DFT results

[PBE0] β-silver(I) iodide, Zn incorporated on the Ag sublattice, doped with 5.56% zinc: computed widest gap near the Fermi level = 1.860 eV, computed gap between filled and empty levels = 0.556 eV, net spin moment of the cell = 1 μB, largest spin moment on one atom = 0.201 μB; vs measured: undoped AgI (P63mc): band gap 2.8 eV
[HSE06@PBE] Ga2AlAs3 (space group Cm): computed widest gap near the Fermi level = 1.863 eV, computed gap between filled and empty levels = 1.863 eV
[PBEsol] In2GaAlAs4 (space group I-4), Be incorporated on the Al sublattice, substitution level 1/4: computed widest gap near the Fermi level = 0.460 eV, computed gap between filled and empty levels = 0.000 eV
[HSE06@PBE] WMoSe2Te2 (space group P-6m2), S substituting for Se, 1 in 8: computed widest gap near the Fermi level = 1.036 eV, computed gap between filled and empty levels = 1.036 eV
[PBEsol] Bi2Sb2S3Te3, Br incorporated on the S sublattice (next to 3 Sb) in a sheet, substitution level 1/6: computed widest gap near the Fermi level = 0.641 eV, computed gap between filled and empty levels = 0.000 eV
[PBEsol] ZrO2 (space group Ccce), neutral Kr interstitial, under +2% of biaxial strain in the (110) plane, 24-atom cell: computed widest gap near the Fermi level = 3.309 eV, computed gap between filled and empty levels = 3.309 eV; vs measured: undoped ZrO2 (P21/c): band gap 5.5 eV
[HSE06] barium titanium oxide (space group Pm), neutral Ti-on-Ba antisite defect, 30 atoms per supercell (remark: doubtful: the moment doesn't fit the electron count, so bands are partly filled on this k-mesh): computed widest gap near the Fermi level = 1.953 eV, computed gap between filled and empty levels = 0.000 eV, net spin moment of the cell = 1 μB, largest spin moment on one atom = 0.820 μB; vs measured: undoped BaTiO3 (tetragonal, P4mm): band gap 3.3 eV
[MS2] GaAlN2 (space group C222), -1.5% biaxial strain in the (110) plane ({100} of the parent cubic lattice): computed widest gap near the Fermi level = 3.117 eV, computed gap between filled and empty levels = 3.117 eV
[LDA] Mg3ZnTe4 (space group P-43m): computed widest gap near the Fermi level = 1.726 eV, computed gap between filled and empty levels = 1.726 eV
[HSE06@PBE] Ga2BiSe4 (space group P4/nnc), Al incorporated on the Ga sublattice (site 1 of 2), substitution level 1/8: computed widest gap near the Fermi level = 2.725 eV, computed gap between filled and empty levels = 2.725 eV
[revTPSS] InGa2Al3N6 (space group Cm), C substituting for N (next to 1 Al, 1 Ga and 2 In), 1 in 18: computed widest gap near the Fermi level = 0.928 eV, computed gap between filled and empty levels = 0.407 eV
[HSE06@PBE] zinc telluride (space group F-43m), neutral O in an interstitial position, 32 atoms per supercell: computed widest gap near the Fermi level = 2.036 eV, computed gap between filled and empty levels = 2.036 eV; vs measured: undoped ZnTe (F-43m): band gap 2.26 eV (bulk)
[PBE] Cd4SeTe3 (space group P3m1): computed widest gap near the Fermi level = 0.294 eV, computed gap between filled and empty levels = 0.294 eV
[PBE0@PBE] MgZnO2 (space group P-4m2): computed widest gap near the Fermi level = 4.492 eV, computed gap between filled and empty levels = 4.492 eV; vs measured: Mg0.5Zn0.5O (alloy): band gap 4.5 eV (film)
[PBE] CaMg2As2 (space group P-3m1), neutral Ca-on-Mg antisite, 30-atom cell: computed widest gap near the Fermi level = 1.294 eV, computed gap between filled and empty levels = 1.294 eV
[PBE+D3(BJ)] zinc-blende calcium sulphide: computed widest gap near the Fermi level = 3.628 eV, computed gap between filled and empty levels = 3.628 eV; vs measured: CaS (Fm-3m): band gap 4.4 eV (indirect)